## SnInNi6Sc8 (space group #10)
OFR2 results
density of states within about 0.4 eV of the Fermi level: 0.674 states/eV per atom

## NiNbGe (001) surface (space group #139), 19.3 Å thin film
r²SCAN-L results
remark: doubtful: it includes the strain energy of another functional's geometry
surface energy: 1.83 J/m²

## Ti2ZrHf6 (space group #191)
MACE-MPA-0 (machine-learned potential) results
shear modulus (Hill average): 60.53 GPa
Young's modulus (Hill average): 156.3 GPa
elastic constant C11: 215.6 GPa
elastic constant C12: 92.77 GPa
elastic constant C13: 75.29 GPa
elastic constant C33: 206.1 GPa

## TaYN2O (110) surface (space group #26), 9.4 Å thin film
HSE06 hybrid DFT results
calculated smallest direct gap: 3.602 eV
measured: bulk TaYN2O (alloy, Pnma): band gap = 2.1 eV (diffuse reflectance)

## Mo2WZrS8 (space group #156), La dopant on a Zr site, 1 of 4 replaced
rev-vdW-DF2 results
remark: doubtful: it includes the strain energy of another functional's geometry
substitution energy: 2.66 eV

## ordered Mg0.8Zn0.2Rh (space group #123)
HSE06 hybrid DFT results
density of states within about 0.2 eV of the Fermi level: 0.361 states/eV per atom

## BaAuSbSe3 (space group P21/m), Mg substituting for Sb, 1 in 4
r2SCAN meta-GGA results
lattice constant a: 8.721 Å
lattice constant b: 4.190 Å
lattice constant c: 10.96 Å
mean distance from the doped site to its 5 nearest neighbours: 2.799 Å
change in volume per atom: 2.171 %

## NiMg3O4 (space group #221), Fe dopant on a Ni site, 1 of 8 replaced
r²SCAN+rVV10 results
remark: doubtful: the run may have ended in a false, metastable or unconverged electronic or spin state
substitution energy: 0.51 eV